DFT results

Cd₂FePO₆ in Cmc2₁ was studied in PBE+U, where its cell volume per atom equals 13.0 Å³ per atom.
C in Fd-3m (-0.75% biaxial strain in the (111) plane) was studied in DFT-PBEsol, where its cell volume per atom equals 5.5 Å³ per atom. As measured, unstrained C (Fd-3m) has a volume of 5.67 Å³/atom (diffraction).
La₂PtO₄ in I4/mmm was studied in PET-OMat-S (machine-learned potential), where its cell volume per atom equals 15.4 Å³ per atom.
Within DFT-PBE, LaYO3 in P3m1 is found to have a cell volume per atom of 15.2 Å³ per atom.
Within DFT-PBE, CoB (cobalt monoboride) in Pnma (-1.2% strain applied along the [010] axis) is found to have a cell volume per atom of 7.7 Å³ per atom. Measurements on unstrained CoB (Pnma) find a volume of 7.86 Å³/atom (diffraction).
Within PET-MAD-S 1.6 (machine-learned potential), Sn2C in Imma is found to have a cell volume per atom of 21.0 Å³ per atom.
Within rev-vdW-DF2, ScGe2SbTe5 in P3m1 (-1.2% biaxial strain in the (0001) plane) is found to have a cell volume per atom of 28.7 Å³ per atom.
Within DFT-PBE, BaSrAl₈ in Cmmm is found to have a cell volume per atom of 23.1 Å³ per atom.
Within rigid-ion Morse (force field), Mg₃Zn₅O₈ in Cm (-1% strain applied along the [100] axis) is found to have a cell volume per atom of 11.8 Å³ per atom.
Within r²SCAN+D4, monoclinic BaBiO3 in C2/m (+2% biaxial strain in the (100) plane) is found to have a cell volume per atom of 17.0 Å³ per atom. Experiment gives unstrained BaBiO3 (C2/m) a volume of 16.51 Å³/atom (diffraction).
Cd₃SeTe₂ in P3̄m1 was studied in PET-OMat-S (machine-learned potential), where its cell volume per atom equals 27.1 Å³ per atom.
Within MACE-MPA-0 (machine-learned potential), CuInSn₂O₆ in Pmm2 (-2.4% strain applied along the [001] axis) is found to have a cell volume per atom of 14.4 Å³ per atom.
Within DFT (LDA), WMo6CrN8 in Pm is found to have a cell volume per atom of 9.5 Å³ per atom.
Al₄AsPSb₂ in Pm was studied in DFT-PBE, where its cell volume per atom equals 25.9 Å³ per atom.
MnAlPb in P4/nmm was studied in DFT-PBE, where its cell volume per atom equals 19.3 Å³ per atom.
Within GFN1-xTB (tight binding), zinc-blende boron phosphide in F4̄3m ((001) plane strained biaxially by +1.5%) is found to have a cell volume per atom of 12.2 Å³ per atom. Experimentally, unstrained BP (F-43m) has a volume of 11.77 Å³/atom (diffraction).
TiO2-II in Pbcn was studied in DFT (LDA), where its cell volume per atom equals 9.9 Å³ per atom. As measured, TiO2 (P42/mnm) has a volume of 10.39 Å³/atom (300 K, diffraction).
Th₂N₂S in I4/mmm was studied in SevenNet-0+D3(BJ) (machine-learned potential), where its cell volume per atom equals 19.5 Å³ per atom.
Within r²SCAN+D4, CdHgS₂ in R3m (+1% strain applied along the [112̄0] axis) is found to have a cell volume per atom of 25.5 Å³ per atom.
MnSe (manganese selenide) in P6₃/mmc (at 4 GPa) was studied in DFT-r2SCAN (remark: not the ground state; doubtful: it relaxed to a cell whose proportions differ from the given one's by over 8%), where its cell volume per atom equals 19.6 Å³ per atom. When MnSe (P63mc) at ambient pressure is measured, the volume is 24.70 Å³/atom (diffraction).
Within WC, B1 scandium nitride ((001) plane strained biaxially by +3.6%) is found to have a cell volume per atom of 11.8 Å³ per atom. As measured, unstrained ScN (Fm-3m) has a volume of 10.94 Å³/atom (diffraction).
Within DFT-PBEsol, TiNiGeSi in Pmn21 is found to have a cell volume per atom of 13.4 Å³ per atom.
RbLaCuO₃ in Imm2 (at 8 GPa) was studied in DFT-PBEsol, where its cell volume per atom equals 14.2 Å³ per atom.
Within DFT (LDA), SiH in P3̄m1 ((0001) plane strained biaxially by -1%) is found to have a cell volume per atom of 14.7 Å³ per atom. When unstrained SiH (P-3m1) is measured, the volume is 17.15 Å³/atom (diffraction).
Within DFT (LDA), Cd₂AsI in P3m1 is found to have a cell volume per atom of 31.1 Å³ per atom.
Within PET-MAD-S 1.6+D3(BJ) (machine-learned potential), PbSiAs₂ in R3m (at 1.5 GPa) is found to have a cell volume per atom of 27.5 Å³ per atom.
Li6PAs in P4/mmm was studied in DFT-PBE, where its cell volume per atom equals 15.1 Å³ per atom.
Within DFT-r2SCAN, Pb2SSe in P4/mmm (at 4 GPa) is found to have a cell volume per atom of 26.4 Å³ per atom.
Within DFT-PBE, infinite-layer SrFeO2 in P4/mmm (no spin) is found to have a cell volume per atom of 13.1 Å³ per atom. In experiments on SrFeO2 (P4/mmm), the volume is 13.84 Å³/atom (diffraction).
Within PET-OMAD-S (machine-learned potential), B2 RuZr in Pm-3m is found to have a cell volume per atom of 16.8 Å³ per atom. In the lab, RuZr (Pm-3m) shows a volume of 17.21 Å³/atom (diffraction).
Within PET-OMat-S (machine-learned potential), LaLuO3 in P3m1 (+1.5% uniaxial strain along [11-20]) is found to have a cell volume per atom of 14.7 Å³ per atom.
ZnO (zinc oxide) was studied in PBEsol+D3(BJ), where its cell volume per atom equals 11.6 Å³ per atom. In experiments on it, the volume is 11.90 Å³/atom (298 K, diffraction).